Li3Ga2 (R-3m): calculated and measured properties

Lattice constant a: calculated: DFT-PBEsol 4.306 Å; DFT-PBE 4.393 Å | measured: 4.367 Å (diffraction)
Volume: calculated: DFT-PBE 15.48 Å³/atom; RPBE 16.08 Å³/atom; r2SCAN+rVV10 14.74 Å³/atom; PET-MAD-S 1.6 (machine-learned potential) 15.02 Å³/atom; optB88-vdW 15.17 Å³/atom; MACE-MPA-0 (machine-learned potential) 15.13 Å³/atom; SevenNet-0 (machine-learned potential) 15.24 Å³/atom; revPBE 15.98 Å³/atom; PET-OMat-S (machine-learned potential) 15.13 Å³/atom; DFT-r2SCAN 14.88 Å³/atom; vdW-DF-C09 15.04 Å³/atom; DFT-PBEsol 14.65 Å³/atom; r2SCAN+D3(BJ) 14.61 Å³/atom; PW91 15.34 Å³/atom | measured: 15.30 Å³/atom (diffraction)
Lattice constant c: calculated: DFT-r2SCAN 13.78 Å; DFT-PBE 13.89 Å; DFT-PBEsol 13.68 Å | measured: 13.896 Å (Al2Li3 type)